DFT results

- Mg3ZnO4 (space group P4/mmm), -1.2% uniaxial strain parallel to [001]: vdW-DF-cx volume 9.7 Å³ per atom
- cubic LaCuO3, starting from the P4/mmm structure: DFT-r2SCAN volume 11.3 Å³ per atom [measured: LaCuO3 (P4/mmm): volume = 11.59 Å³/atom (diffraction)]
- W3NbS4Te4 (space group P3m1), under biaxial strain of +2.4% in the (0001) plane: PBE+D3(BJ) volume 21.6 Å³ per atom
- hexagonal Ni2In, at 8 GPa: DFT-PBE volume 13.4 Å³ per atom [measured: Ni2In (P63/mmc) at ambient pressure: volume = 12.97 Å³/atom (diffraction)]